Computed values

orthorhombic AgLuSe$_{2}$ (P2$_{1}$2$_{1}$2$_{1}$, orthorhombic) by r2SCAN+D4 → enthalpy of formation -1.35 eV atom⁻¹
orthorhombic NiTmSi (Pnma, orthorhombic) by PBE → B$_{0}$ 119 GPa
rhombohedral Mg$_{5}$Te$_{3}$O$_{12}$ (R3, rhombohedral) by r2SCAN+rVV10 → enthalpy of formation -2.10 eV atom⁻¹
orthorhombic NaSb (P2$_{1}$2$_{1}$2$_{1}$, orthorhombic) by HSE06 → enthalpy of formation -0.39 eV atom⁻¹ [experiment: NaSb (P21/c): formation enthalpy -66.2 kJ/mol]
orthorhombic Li$_{2}$CsBS$_{3}$ (Pmmn, orthorhombic) by r2SCAN → crystal density 2.84 g cm⁻³, energy above the lowest-energy combination of other phases 56 meV atom⁻¹, cohesive energy 3.89 eV atom⁻¹
orthorhombic Ti$_{2}$GdNaO$_{6}$ (Pmn2$_{1}$, orthorhombic) by r2SCAN+U → theoretical minimum direct band gap 3.03 eV
V2SnSb3 (Cmcm) by r2SCAN → largest local moment 1.95 Bohr magnetons, saturation magnetization 0.00 T, abs((N_↑ − N_↓)/(N_↑ + N_↓)) at E$_{F}$ 0.0 %, energy of the lowest non-ferromagnetic order relative to the ferromagnetic state -83 meV per magnetic atom
triclinic Si$_{3}$N$_{2}$H$_{3}$Cl$_{11}$ (P1, triclinic) by r2SCAN+D4 → net magnetic moment μ 0.00 μ_B/atom
MgScReO6 (P-1) by r2SCAN+rVV10 → modulus of rigidity 40 GPa, Young's modulus 99 GPa
Ta3Nb2VSi2 (C2) by PBE → net magnetic moment μ 0.00 μ_B/atom
cubic MgDy$_{3}$C (Pm$\bar{3}$m, cubic) by r2SCAN+rVV10 (remark: 4f moments left out) → net magnetic moment μ 0.22 μ_B/atom
calcite-type CoCO$_{3}$ by r2SCAN+U → cell volume per atom 9.4 Å³/atom [experiment: volume 9.37 Å³/atom (diffraction)]
rhombohedral PtNi$_{3}$O$_{6}$ (R3, rhombohedral) by r2SCAN → net magnetic moment μ 0.00 μ_B/atom
monoclinic Ag$_{15}$Mn$_{2}$O$_{3}$ (C2/m, monoclinic) by r2SCAN → net magnetic moment μ 0.00 μ_B/atom
orthorhombic VZrCsF$_{7}$ (Cmcm, orthorhombic) by r2SCAN → largest local moment 2.27 Bohr magnetons, saturation magnetization 0.00 T, energy of the lowest non-ferromagnetic order relative to the ferromagnetic state -1 meV per magnetic atom
Ba2HgWO6 (Fm-3m) by r2SCANh → theoretical band gap 3.64 eV